Stillinger-Weber (force field) gives CdZn4S4Se (R3m) (applied [1-100]–[0001] shear of +6.75%) a strain energy per atom of 8.579 meV/atom and a shear stress of 2.002 GPa. GGA-PBEsol gives ordered Si0.5Ge0.25Sn0.25 (P3m1) (ε = -2.25% along [1-100], all other strain components zero) a lowest zone-center optical phonon frequency (negative if imaginary) of 54.82 cm^-1. PBE+D3(BJ) predicts that Na2H2PCl (Amm2) has a ΔHf of -0.63 eV atom⁻¹. AM05 predicts that HfZrMo2O8 (C222) has a net magnetic moment μ of 0.29 μ_B/atom. GGA-PBE predicts that cadmium metastannate (R32) ((11-20) plane strained biaxially by +3%) has a half-trace of the in-plane stress tensor (compression negative) of 4.824 GPa. GGA-PBE gives NiIr (P4/mmm) a N(E) within ~0.4 eV of EF of 1.411 states/eV per atom. r²SCAN gives GeSb2S4 (R-3m) ((0001) plane strained biaxially by -0.5%) a N(E) within ~0.2 eV of EF of 0.342 states/eV per atom. GGA-PBEsol gives Hf3Ge3N8 (R3) a volume of 13.3 Å3/atom. vdW-DF predicts that MnPS3 (C2/m) (+1% biaxial strain in the (001) plane) has a highest spin moment of any atom of 4.389 μB. In the lab, unstrained MnPS3 (monoclinic layered, antiferromagnetic, C2/m) shows an ordered moment of 4.43 μB (for Mn, neutron powder diffraction). LDA predicts that Pd2Ni2SiGe3 (Pm) ((001) plane strained biaxially by +3%) has a N(E) within ~0.2 eV of EF of 0.281 states/eV per atom. rev-vdW-DF2 gives SnCdO2 (Cm) ((010) plane strained biaxially by -0.5%) a longest center-to-vertex distance in the Sn coordination polyhedron of 2.670 Å and a lattice strain perpendicular to the (010) planes of 0.379 %. GGA-PBE predicts that LiCoF4 (P21/c) (spins ferromagnetic) has a highest spin moment of any atom of 3.115 μB. As measured, LiCoF4 (P21/c) has an ordered moment of 3.62 μB (for Co, 2 K, neutron powder diffraction). GGA-PBEsol gives MgCdZn4O6 (P3m1) a theoretical lowest direct band-gap energy E_dir of 0.298 eV. SCAN predicts that FeNi3ZnAl3 (P4mm) has a N(E) within ~0.2 eV of EF of 0.454 states/eV per atom. GGA-PBE gives magnesium silicon diphosphide (R-3m) a D_calc of 2.834 g/cm³, an average nearest-neighbour interatomic distance of 2.498 Å, a unit-cell parameter a of 3.512 Å, a cell length c of 18.82 Å and an avg. NN distance at the P site (6 neighbors) of 2.570 Å. When MgSiP2 (chalcopyrite, I-42d) is measured, the density is 2.29 g/cm³ (from lattice constants). PET-OMAD-S (machine-learned potential) predicts that MgPd6Au (P4/mmm) ((110) plane strained biaxially by +1.5%) has a volume of 15.2 Å3/atom. PET-OMAD-S (machine-learned potential) gives an ultrathin sheet of ordered CdS0.5Se0.5 a lowest zone-center optical phonon frequency (negative if imaginary) of 53.40 cm^-1. PBE+D3(BJ) predicts that AuGaCl4 (C2/m) (under 2 GPa) (remark: doubtful) has a theoretical E_gap of 2.02 eV. GGA-PBEsol gives Zr2VRu3Si3 (Amm2) ([001] axis strained uniaxially by +3%) a longest center-to-vertex distance in the Si coordination polyhedron of 2.781 Å and an average strain perpendicular to the loading direction of -1.071 %. PET-OMat-S (machine-learned potential) gives Fe3Cu3Se4 (Cm) a lowest zone-center optical phonon frequency (negative if imaginary) of 51.96 cm^-1. GW (G₀W₀@PBE) predicts that lithium indate (P-6m2) (pressure: 4 GPa, input structure: P-6m2) has a theoretical lowest direct band-gap energy E_dir of 2.059 eV. CHGNet 0.3.0 (machine-learned potential) gives Li2FeO2 (P-3m1) (remark: without LO-TO splitting) a highest-frequency Γ mode without LO–TO splitting of 462 cm^-1. GGA-PBE predicts that Ba2HfZrO6 (P4/mmm) (remark: doubtful) has a harmonic mean of the directional hole effective masses of 1.288 m0. Stillinger-Weber (force field) gives Cd5Hg3S7Se (R3m) (+1.5% uniaxial strain along [0001]) a volume of 25.5 Å3/atom. PBE+D3(BJ) predicts that MoSSe (Cm) (+1.5% (100) biaxial strain, out-of-plane dimension fixed) has a harmonic mean of the directional hole effective masses of 0.787 m0, a strain energy per atom of 6.006 meV/atom and a half-trace of the in-plane stress tensor (compression negative) of 3.579 GPa. r2SCAN+D3(BJ) gives GeSi2O6 (C2) (+3.6% biaxial strain in the (010) plane) a theoretical E_gap of 4.86 eV. PBE+D3(BJ) predicts that hafnium(IV) telluride (P-3m1) ([0001] axis strained uniaxially by -1.2%) has a N(E) within ~0.2 eV of EF of 0.294 states/eV per atom, a mean Fermi speed of 5.100 10⁵ m/s, a strain energy per atom of 0.747 meV/atom and a σ_uniaxial (tensile > 0) of -0.694 GPa. GGA-PBEsol predicts that In2AlAsSb2 (P3m1) ((0001) plane strained biaxially by -0.8%) has a theoretical E_gap of 0.00 eV. MACE-MPA-0 (machine-learned potential) predicts that Li4Cu2GeSb (P-4m2) ((100) plane strained biaxially by +2.4%) has a strain energy per atom of 6.839 meV/atom and a half-trace of the in-plane stress tensor (compression negative) of 2.949 GPa. PET-OMAD-S (machine-learned potential) gives BaSrTi2O6 (Pm) (-0.8% biaxial strain in the (100) plane) a strain energy per atom of 1.047 meV/atom and a half-trace of the in-plane stress tensor (compression negative) of -1.653 GPa. r²SCAN gives CsGeI2Br (Pmmm) ((001) plane strained biaxially by +1%) (remark: without LO-TO splitting) a highest-frequency Γ mode without LO–TO splitting of 135 cm^-1. GGA-PBEsol predicts that Hf2Ta3C5 (R-3m) has a lowest zone-center optical phonon frequency (negative if imaginary) of 87.75 cm^-1.